{"formula": "Ga2Se2Te", "sg": "I41md", "case": "+0.5% uniaxial strain along [001]", "xc": "PET-OMat-S (machine-learned potential)", "V/N [Å³/atom]": 30, "lab value": "unstrained Ga2Se2Te (I41md): volume 28.26 Å³/atom (diffraction)"}
{"formula": "ZrFeRhGa", "sg": "F-43m", "case": "at 9 GPa", "xc": "PET-OMAD-S (machine-learned potential)", "V/N [Å³/atom]": 14}
{"formula": "MgGaAlO4", "sg": "Imma", "xc": "MACE-MPA-0 (machine-learned potential)", "V/N [Å³/atom]": 10}
{"formula": "scheelite-type scandium vanadate", "xc": "optPBE-vdW", "V/N [Å³/atom]": 11, "lab value": "ScVO4 (I41/amd): volume 11.79 Å³/atom (296 K, diffraction)"}
{"formula": "rhombohedral Ag3Au3O4", "sg": "R-3m", "xc": "DFT (PBEsol)", "V/N [Å³/atom]": 16}
{"formula": "orthorhombic YAgHfS4", "sg": "Imma", "xc": "DFT (PBEsol)", "V/N [Å³/atom]": 23}
{"formula": "trigonal PtTiTe3S", "sg": "P3m1", "xc": "rVV10", "V/N [Å³/atom]": 26}
{"formula": "orthorhombic CsHO", "sg": "Cmc2_1", "case": "-3% biaxial strain in the (001) plane", "xc": "MACE-MPA-0 (machine-learned potential)", "V/N [Å³/atom]": 20}
{"formula": "monoclinic PdNb2S6", "sg": "C2/m", "xc": "r2SCAN+rVV10", "V/N [Å³/atom]": 19}
{"formula": "1T-tin(IV) selenide", "xc": "HSE06+D3", "V/N [Å³/atom]": 27, "lab value": "volume 25.74 Å³/atom (diffraction)"}
{"formula": "rhombohedral CuAl4Si", "sg": "R-3m", "xc": "PET-OMat-S (machine-learned potential)", "V/N [Å³/atom]": 17}
{"formula": "rhombohedral BaPtZn2", "sg": "R-3m", "xc": "TM", "V/N [Å³/atom]": 23}
{"formula": "tetragonal SrAu2Zn2", "sg": "I4/mmm", "xc": "DFT (r2SCAN)", "V/N [Å³/atom]": 21}
{"formula": "monoclinic Ga2Sc3N5", "sg": "C2/m", "xc": "LC-ωPBE", "V/N [Å³/atom]": 10}
{"formula": "NaScPb2O6", "sg": "R3", "xc": "MACE-MPA-0 (machine-learned potential)", "V/N [Å³/atom]": 14}
{"formula": "VPd3", "sg": "R-3m", "xc": "DFT (r2SCAN)", "V/N [Å³/atom]": 15, "lab value": "VPd3 (I4/mmm): volume 14.34 Å³/atom (diffraction)"}